1. CuMgGaCl6 (Cc): r2SCAN volume 37.5 Å³ per atom
2. trigonal barium magnesium antimonide BaMg2Sb2 (P-3m1): r2SCAN+rVV10 formation energy -0.96 eV per atom
3. orthorhombic Cs2Ag2IBr3 (Amm2): r2SCAN+rVV10 net magnetic moment 0.00 μB per atom
4. RbBaBiF6 (Imm2): r2SCAN calculated band gap 5.51 eV
5. CsCl-type RuSi (Pm-3m): r2SCAN+rVV10, for its lowest face surface energy 2.00 J/m², work function 5.05 eV
6. monoclinic Cs3ScICl5 (Cc): derived from HSE06, and from the study of self-trapping (r2SCAN+rVV10, with the carrier's self-interaction removed) calculated band gap less the depth of the self-trapped hole's level 2.40 eV
7. Pd/Rh/Ir(111) at −0.9% strain: RPBE with the computational hydrogen electrode overpotential of oxygen reduction 0.537 V
8. orthorhombic palladium monogermanide(011): r2SCAN+rVV10 surface energy 1.26 J/m²
9. orthorhombic SrSi2O5 (Pmn2_1): r2SCAN formation energy -3.15 eV per atom
10. cubic BaSrPdAg intermetallic (F-43m), (111) slab: r2SCAN+rVV10 surface energy 0.67 J/m²
11. NaSr8N4I5 (P-3m1): r2SCAN formation energy -1.31 eV per atom
12. orthorhombic barium calcium hydride BaCaH4 (Pmc2_1): HSE06 calculated least direct gap 4.31 eV
13. monoclinic MgGeI4 (C2/m): HSE06+D3 net magnetic moment 0.00 μB per atom
14. orthorhombic ReRh2Pt intermetallic (Pmma): r2SCAN density 17.04 g/cm³, energy above competing phases 28 meV/atom, cohesive energy 6.16 eV/atom, states at Fermi level 0.97 per eV per atom
15. alpha-GeTe (R3m): r2SCAN+D4 volume 28.0 Å³ per atom [observed: GeTe (Fm-3m): volume = 26.81 Å³/atom (diffraction)]
16. Be4GaAsTe4 (Imm2): r2SCAN+rVV10 volume 22.4 Å³ per atom
17. rhombohedral BaLaCu3 intermetallic (R-3m), (0001) slab: r2SCAN surface energy 0.26 J/m²
18. orthorhombic lithium calcium oxide Li2CaO2 (Pnma): DD-r2SCANH excess of the least direct gap over the band gap by DD-r2SCANH 0.00 eV
19. cubic silver scandium indium sulfide AgSc4InS8 (F-43m): PBEsol formation energy -1.54 eV per atom
20. KH4F5 (I41/a), (001) surface: r2SCAN+rVV10 surface energy 0.23 J/m²
21. TbPtIn (P-62m): r2SCAN (remark: 4f levels left out) calculated band gap 0.00 eV
22. TiP2 (Cmc21), (010) surface: r2SCAN surface energy 1.00 J/m²
23. rhombohedral RbLaPt4 intermetallic (R-3m), (0001) slab: r2SCAN+rVV10 work function 2.14 eV
24. trigonal lithium bismuth oxide LiBiO2(0001) (P-3m1): r2SCAN+rVV10 semilocal ionisation energy 6.32 eV, semilocal electron affinity 4.79 eV